Computed values

hexagonal PbTa$_4$C$_2$PS$_2$ (P$\bar{6}$m2, No. 187) by r²SCAN => density 10.67 g/cm^3, energy relative to competing phases 9 meV/atom, cohesive energy 6.79 eV per atom, electronic density of states at the Fermi level N(E$_F$) 0.27 per eV per atom
monoclinic VO$_{10}$N$_3$ (P2$_1$/c, No. 14) by G0W0@r2SCAN => computed smallest vertical QP gap minus fundamental QP gap (G₀W₀ without e–h interaction) 0.03 eV
cubic FeGe by r²SCAN => net magnetization 0.00 μB/atom [experiment: saturation moment per atom = 0.5 μB (cubic B20)]
tetragonal GaCuCl$_4$ (P$\bar{4}$2c, No. 112) by r2SCAN+rVV10 => volume 23.6 Å³/atom [experiment: volume = 24.90 Å³/atom (288 K, diffraction)]
orthorhombic V$_2$O$_5$ (Pnma, No. 62) by r²SCAN => self-trapping energy E$_{ST}$ for electrons 0.30 eV, self-trapped electron level depth 0.78 eV
rhombohedral PbSb$_2$P$_6$O$_{22}$ (R$\bar{3}$, No. 148) by r2SCAN+rVV10 => formation energy -2.00 eV per atom
tetragonal ordered HfCoSb$_{0.5}$As$_{0.5}$ (I$\bar{4}$2d, No. 122), Fe$_{\mathrm{Co}}$ center by the study of a defect (r2SCAN, against HSE06's band edges) => ΔH$_f$ of the defect at E$_F$ = E$_{VBM}$ + E$_g$/2 in its most favorable growth limit 1.21 eV
triclinic CuLiO$_2$ (P$\bar{1}$, No. 2) by r2SCAN+U+rVV10 => volume 9.9 Å³/atom
orthorhombic ScNdCs$_2$Te$_4$ (Pmma, No. 51) by r²SCAN => modulus of rigidity 17 GPa, modulus of elasticity 42 GPa
KGaS2 (I-42d), (101) surface by r²SCAN => surface energy σ 0.45 J/m^2
monoclinic GaMg$_2$LiTe$_4$ (Pc, No. 7) by r2SCAN+rVV10 => density 4.20 g/cm^3, cohesive energy 3.15 eV per atom
delafossite AgLuO$_2$ (R$\bar{3}$m, No. 166), neutral V$_{\mathrm{O}}$ center, O-rich limit by r²SCAN => defect formation enthalpy ΔH$_f$ 4.68 eV
TaVO4 (P21212) by HSE06 => computed band gap E$_g$ 2.16 eV
Hg10GeTcSe4S8 (P1) by r2SCAN+rVV10 => formation energy -0.12 eV per atom
tetragonal ScNiBa$_3$SiO$_4$ (P4/nmm, No. 129) by r2SCAN+rVV10 => volume 18.3 Å³/atom
TiO2(B) (C2/m) by r2SCAN+U+rVV10 => density 3.72 g/cm^3, energy relative to competing phases 20 meV/atom [experiment: density = 3.73 g/cm³ (TiO2(B), monoclinic)]
cubic TiHf$_6$N$_8$ (Fm$\bar{3}$m, No. 225) by GGA-PBEsol => formation energy -1.84 eV per atom
orthorhombic Cu$_2$Li$_2$SiTe$_3$Se (Pnma, No. 62) by r²SCAN => K$_0$ 41 GPa
orthorhombic In$_{20}$Nb$_7$Zr (Pmm2, No. 25) by r²SCAN => density 8.23 g/cm^3, energy relative to competing phases 1 meV/atom, cohesive energy 3.69 eV per atom, electronic density of states at the Fermi level N(E$_F$) 0.46 per eV per atom
tetragonal Cd$_2$SiAs$_2$Br$_2$ (I$\bar{4}$2d, No. 122), (1 0 3)-oriented surface by r2SCAN+rVV10 (remark: perhaps lowered by a distortion) => surface energy σ 0.53 J/m^2
orthorhombic Ba$_3$Ge$_4$Se (Pnma, No. 62) by r2SCAN+rVV10 => formation energy -1.07 eV per atom
monoclinic AlMg$_2$Ca$_2$LiN$_4$ (P2$_1$/c, No. 14) by r²SCAN => K$_0$ 112 GPa
zinc-blende Ge$_{0.5}$Si$_{0.5}$ by the study of doping limits (r2SCAN, against HSE06's band edges) => p-type pinning level E$_{pin}$ − E$_{VBM}$ -1.50 eV, depth of the n-type pinning level below the bottom of the conduction band -0.68 eV
Bi31MoAs16S31Cl (Pm) by r2SCAN+rVV10 => volume 25.6 Å³/atom
tetragonal Pt$_8$Pd$_4$Th (I4/mmm, No. 139) by r²SCAN => formation energy -0.29 eV per atom
tetragonal ordered Sn$_{0.25}$Ge$_{0.25}$Si$_{0.5}$ (I$\bar{4}$2d, No. 122), (1 0 0)-oriented surface by r²SCAN => valence band maximum below the vacuum level 4.76 eV
monoclinic Mo$_3$CuCsO$_{10}$ (P2$_1$/m, No. 11) by r2SCAN+U => net magnetization 0.00 μB/atom
TiTaPd6 (P63/mmc), (0001) surface by r²SCAN => surface energy σ 1.72 J/m^2
monoclinic Ta$_2$Cd$_4$O$_9$ (Cc, No. 9) by r²SCAN => volume 12.7 Å³/atom
rhombohedral AlGeH$_3$CO$_3$ (R$\bar{3}$, No. 148) by G0W0@r2SCAN => computed QP gap at the G0W0 level 7.61 eV
monoclinic In$_2$LuTl$_3$Se$_6$ (C2/m, No. 12) by r²SCAN => volume 27.7 Å³/atom
rhombohedral AcRbS$_2$ (R$\bar{3}$m, No. 166) by r2SCAN+rVV10 => K$_0$ 39 GPa